DFT results

[rVV10] C₆FCl₂N₃O₆ (C2, no. 5), under an applied pressure of 1.5 GPa: V/N = 13 Å³ per atom
[PET-OMat-S (machine-learned potential)] Rh₅Ta (Cmmm, no. 65), (010) plane strained biaxially by +1%, remaining dimensions unchanged: energy relative to the unstrained structure = 4.844 meV/atom, mean in-plane stress σ∥ (positive = tensile) = 5.167 GPa
[PBEsol] In₂HgCu₂Se₅ (Cm, no. 8): lowest zone-center optical phonon frequency (negative if imaginary) = 25.88 1/cm
[EAM (force field)] TiTa2Mo (Fm-3m) (remark: without LO-TO splitting): ω_max(Γ) = 249 1/cm
[PBEsol] LuSi₂ (lutetium disilicide) (I4₁/amd, no. 141): V/N = 18 Å³ per atom [experimental value: LuSi2 (P6/mmm): volume = 16.44 Å³/atom (diffraction)]
[MS-PBEl] InPt₂Ca₂ (C2/c, no. 15): DOS within ~0.2 eV of EF = 0.334 states/eV per atom
[DD-r²SCANH] monoclinic ferrocene (C₁₀H₁₀Fe), under an applied pressure of 3 GPa: calculated lowest direct bandgap = 6.697 eV
[r²SCAN] Al₃GaMg₂O₈ (R3m, no. 160), (10-10) plane strained biaxially by +2.4%, remaining dimensions unchanged: CBM effective mass = 0.35 m0
[PET-MAD-S 1.6 (machine-learned potential)] Ga₃PAsSb (P3m1, no. 156), P3m1 atomic arrangement with 25% mixed pairs: enthalpy of formation = -0.3 eV/atom
[PBEsol] SrAu3Pb (P4/nmm): V/N = 24 Å³ per atom
[HSE12] MgSc2Fe (P4/mmm), +2% biaxial strain in the (001) plane, other dimensions held: energy relative to the unstrained structure = 9.508 meV/atom, mean in-plane stress σ∥ (positive = tensile) = 3.815 GPa
[PBEsol] GaMn₂Nb (Fm-3m, no. 225), AFM, alternating (001) planes: net magnetic moment μ = 0.0 μB/atom
[MS-PBEl] Cu₄Y₂As₅ (I4/mmm, no. 139), -0.8% [110] uniaxial strain: calculated bandgap = 0.0 eV
[PBEsol] CuNi₂Pd₄Co (P4mm, no. 99), -1% biaxial strain parallel to (001): ε⊥ (normal to the (001) plane) = 1.358 %
[PBEsol] PdCoPt₆Fe₈ (P-1, no. 2), under an applied pressure of 10 GPa: DOS within ~0.4 eV of EF = 0.905 states/eV per atom, spin polarization near the Fermi level = -15.14 %, maximum spin magnetic moment on a single atom = 2.808 μ_B
[r²SCAN+D3(BJ)] Br (bromine) (Cmce, no. 64), under an applied pressure of 1 GPa (remark: doubtful): CBM effective mass = 3.98 m0
[r²SCAN] BiCo₂MgO₆ (R3, no. 146), under an applied pressure of 8 GPa: DOS within ~0.2 eV of EF = 0.363 states/eV per atom
[r²SCAN] Ti4ZnRh (P4/nmm): V/N = 16 Å³ per atom
[EAM (force field)] NiFePt₂ (Imm2, no. 44) (remark: doubtful: it relaxed to a cell whose proportions differ from the given one's by over 8%): G_VRH = 53.24 GPa, E_Hill = 148.8 GPa, Voigt-Reuss-Hill Poisson ratio ν_VRH = 0.397, polycrystalline longitudinal sound velocity = 4.271 km/s, polycrystalline transverse sound velocity = 1.763 km/s, Debye temperature derived from elastic moduli = 257.8 K
[r²SCAN] Zn₂YSbO₆ (R3, no. 146): enthalpy of formation = -2.2 eV/atom
[PBEsol] ZnS (P63mc): V/N = 19 Å³ per atom [experimental value: volume = 19.78 Å³/atom (16-layer polytype, diffraction)]
[PBEsol] Ga₂CaSSe₃ (P1, no. 1) (remark: doubtful): hole conductivity effective mass (directional harmonic mean) = 1.221 m0
[LDA] Al₂Pt₆Ni₃Ir (P3m1, no. 156) (remark: doubtful: it includes the strain energy of another functional's geometry): enthalpy of formation = -0.2 eV/atom
[LDA] Al₅Cu₃NiRu (P4mm, no. 99): DOS within ~0.2 eV of EF = 0.221 states/eV per atom
[vdW-DF-cx] CaGeTe₂ (P4/mmm, no. 123): CBM effective mass = 0.10 m0
[PBEsol] AgRb₅As₂ (R-3m, no. 166): enthalpy of formation = -0.3 eV/atom
[r²SCAN+D3(BJ)] ordered GaSe₀.₅S₀.₅ (R3m, no. 160): hole conductivity effective mass (directional harmonic mean) = 0.396 m0
[MACE-MPA-0 (machine-learned potential)] Mn2Fe3GaS8 (R-3m) (remark: without LO-TO splitting): ω_max(Γ) = 307 1/cm
[r²SCAN] zincblende cadmium sulfide (F-43m, no. 216), +2% [110] uniaxial strain: V/N = 26 Å³ per atom [experimental value: unstrained CdS (F-43m): volume = 24.81 Å³/atom (diffraction)]
[RPA@r²SCAN] Pb₂Rh₃Ba (P6/mmm, no. 191): enthalpy of formation = -0.3 eV/atom
[CAM-B3LYP] CS₂ (carbon disulfide) (Cmce, no. 64), -2.4% biaxial strain parallel to (001): optical absorption threshold at 10 per micron = 7.135 eV, optical reflectivity at a wavelength of 589 nm = 8.797 %, RI at 589 nm = 1.843, Im(ñ) at 589 nm = 0.000, RI at 193 nm = 2.492, Im(ñ) at 193 nm = 0.000
[HSE06] Ag2CdSiSe2Te2 (Cm): density = 5.572 g/cc, mean nearest-neighbour (NN) spacing = 2.497 Å, lattice constant a = 12.45 Å, lattice constant b = 8.581 Å, cell length c = 8.584 Å, cell angle beta (conventional cell) = 90.83 degrees